Computed values

DFT (r2SCAN) predicts that Ni3InH (Pm-3m, cubic) has a calculated band-gap energy of 0.00 eV.
r²SCAN with independent particles and G0W0's gap, at long wavelengths predicts that SrCd3O4 (Cmmm, orthorhombic) (gap: G0W0, wavelength: 589, thickness: 500) has an independent-particle refractive index in the long-wavelength limit of 2.165 and an independent-particle birefringence Δn in the long-wavelength limit of 0.014.
r²SCAN+rVV10 gives Pr3Si2S8I (C2/c, monoclinic) a modulus of rigidity of 27 GPa and a Young modulus of 69 GPa.
DFT (LDA) predicts that Nb3SiC (Cmcm, orthorhombic) (compare: mixture) has a LDA equilibrium volume of 13.89 A^3/atom and a LDA formation energy of -0.703 eV atom⁻¹.
DFT (r2SCAN) predicts that Ti5FeCo6 (Immm, orthorhombic) has a modulus of rigidity of 95 GPa and a Young modulus of 239 GPa.
r²SCAN+rVV10, averaged at 300 K predicts that Sr2PdO3 (Immm, orthorhombic) has an average hole effective mass of 1.73 mₑ.
In experiments on WTe2 (1T' monolayer, Pmn21), the band gap is 0.06 eV (monolayer, film, doped, ARPES). r²SCAN+D4 predicts that 2H-WTe2 has a calculated band-gap energy of 1.00 eV.
r²SCAN+rVV10 gives the (001) Ca3Pd2 surface (I4/mmm, tetragonal) a surface energy of 0.57 J m⁻².
HSE06, on the structure from r²SCAN, of the electrons alone, at long wavelengths predicts that Gd3YO6 (Ia-3, cubic) has an optical refractive index of 1.921 and a n_max − n_min of 0.000.
DFT (LDA) gives Sb4Te3 (R-3m, rhombohedral) an enthalpy of formation of -0.08 eV atom⁻¹.
Experiment gives BiCl3 (Pna21) a volume of 27.58 Å³/atom (diffraction). r²SCAN+rVV10 predicts that BiCl3 (Pnma, orthorhombic) (no spin) has a mean atomic volume of 26.0 A^3/atom.
DFT (r2SCAN) gives the (013) Sr3Mg7Ga4 surface (Immm, orthorhombic) a surface energy of 0.77 J m⁻².